{"formula": "GaSe", "case": "free-standing 2D crystal, uniaxial strain ε_xx = +1%, x ∥ shortest lattice vector", "xc": "PET-MAD-S 1.6 (machine-learned potential)", "lowest optical phonon at the zone centre (negative if imaginary) [cm⁻¹]": 53.93}
{"formula": "half-Heusler TiPtSn", "case": "-3% equibiaxial strain in (001)", "xc": "GGA-PBEsol", "lowest optical phonon at the zone centre (negative if imaginary) [cm⁻¹]": 187.3, "mean electronic relative permittivity": 19.97, "long-wavelength refractive index (mean over directions)": 4.469}
{"formula": "HfPt7Si8", "sg": "Pm", "xc": "MACE-MPA-0 (machine-learned potential)", "lowest optical phonon at the zone centre (negative if imaginary) [cm⁻¹]": 31.83}
{"formula": "monoclinic HfSnO₄", "sg": "P2₁/c", "case": "under uniaxial strain of +1% in the [001] direction", "xc": "GGA-PBEsol", "lowest optical phonon at the zone centre (negative if imaginary) [cm⁻¹]": 88.44, "mean electronic relative permittivity": 4.595, "long-wavelength refractive index (mean over directions)": 2.143}
{"formula": "tetragonal SnSi₅", "sg": "I-4m2", "case": "at the lattice parameters of GeSi₅", "xc": "GGA-PBEsol", "remark": "doubtful: differences from other cells or methods may come from unequal k-meshes, smearings or other settings", "lowest optical phonon at the zone centre (negative if imaginary) [cm⁻¹]": 64.11}
{"formula": "tetragonal NaSn₂", "sg": "I4/mmm", "case": "at the lattice parameters of NaIn₂", "xc": "MACE-MPA-0 (machine-learned potential)", "lowest optical phonon at the zone centre (negative if imaginary) [cm⁻¹]": 47.65}
{"formula": "RhCu2Al2", "sg": "R3m", "xc": "SevenNet-l3i5 (machine-learned potential)", "lowest optical phonon at the zone centre (negative if imaginary) [cm⁻¹]": 76.32}
{"formula": "hexagonal ordered Ge₀.₇₅Si₀.₂₅", "sg": "P-6m2", "xc": "PET-OMAD-S (machine-learned potential)", "lowest optical phonon at the zone centre (negative if imaginary) [cm⁻¹]": 50.94}
{"formula": "trigonal ordered W₀.₅Mo₀.₅N", "sg": "P-3m1", "xc": "optB88-vdW", "lowest optical phonon at the zone centre (negative if imaginary) [cm⁻¹]": 130.3}
{"formula": "TaHfSe4", "sg": "P-6m2", "xc": "rev-vdW-DF2", "lowest optical phonon at the zone centre (negative if imaginary) [cm⁻¹]": 10.68}
{"formula": "tetragonal HfTiZr₂O₈", "sg": "I-42m", "case": "+0.75% equibiaxial strain in (001)", "xc": "r²SCAN", "lowest optical phonon at the zone centre (negative if imaginary) [cm⁻¹]": 100.8, "mean electronic relative permittivity": 5.169, "long-wavelength refractive index (mean over directions)": 2.273, "birefringence (extraordinary less ordinary index)": -0.154}
{"formula": "orthorhombic InB₃N₄", "sg": "Pmm2", "xc": "PBE+D3(BJ)", "lowest optical phonon at the zone centre (negative if imaginary) [cm⁻¹]": -245.5}
{"formula": "rhombohedral ReSSe", "sg": "R3m", "xc": "PBE+D3(BJ)", "lowest optical phonon at the zone centre (negative if imaginary) [cm⁻¹]": 155.9}
{"formula": "tetragonal La₂NiAlO₆", "sg": "P4/mmm", "xc": "MACE-MPA-0 (machine-learned potential)", "lowest optical phonon at the zone centre (negative if imaginary) [cm⁻¹]": 68.24}
{"formula": "orthorhombic ordered Zr₀.₂₅Hf₀.₇₅Si", "sg": "Pmm2", "xc": "PET-OMat-S (machine-learned potential)", "lowest optical phonon at the zone centre (negative if imaginary) [cm⁻¹]": -96.64}
{"formula": "tetragonal Ti₂CN", "sg": "P4/mmm", "case": "under uniaxial strain of +1.6% in the [100] direction", "xc": "GGA-PBEsol", "lowest optical phonon at the zone centre (negative if imaginary) [cm⁻¹]": 293.7}
{"formula": "orthorhombic In₃GaPSb₂As", "sg": "Pmm2", "case": "under uniaxial strain of -3% in the [001] direction", "xc": "GGA-PBEsol", "lowest optical phonon at the zone centre (negative if imaginary) [cm⁻¹]": 39.34}
{"formula": "orthorhombic TeMoO₆", "sg": "Pmm2", "xc": "SevenNet-l3i5 (machine-learned potential)", "lowest optical phonon at the zone centre (negative if imaginary) [cm⁻¹]": -221.4}
{"formula": "argutite (GeO₂)", "case": "+1.2% equibiaxial strain in (001)", "observed": "unstrained GeO2 (P42/mnm): electronic permittivity 4.4 (along c); unstrained GeO2 (tetragonal, rutile, P42/mnm): refractive index 2.05", "xc": "GGA-PBEsol", "lowest optical phonon at the zone centre (negative if imaginary) [cm⁻¹]": 154.0, "mean electronic relative permittivity": 4.451, "long-wavelength refractive index (mean over directions)": 2.110}
{"formula": "CrB-type CaSi", "sg": "Cmcm", "case": "at 6 GPa", "xc": "GGA-PBEsol", "lowest optical phonon at the zone centre (negative if imaginary) [cm⁻¹]": 168.7}
{"formula": "monoclinic ordered Si₀.₂₅Ge₁.₇₅Mo", "sg": "Pm", "xc": "PET-OMAD-S (machine-learned potential)", "lowest optical phonon at the zone centre (negative if imaginary) [cm⁻¹]": 109.7}
{"formula": "TiGePTe₂", "case": "free-standing 2D crystal, -1% equibiaxial in-plane strain", "xc": "PET-OMat-S (machine-learned potential)", "lowest optical phonon at the zone centre (negative if imaginary) [cm⁻¹]": 22.29}
{"formula": "tetragonal Sr₂CdFeO₄", "sg": "I4/mmm", "xc": "PET-OMat-S (machine-learned potential)", "lowest optical phonon at the zone centre (negative if imaginary) [cm⁻¹]": 36.08}
{"formula": "LiPb", "sg": "Fd-3m", "xc": "r²SCAN", "lowest optical phonon at the zone centre (negative if imaginary) [cm⁻¹]": 76.49}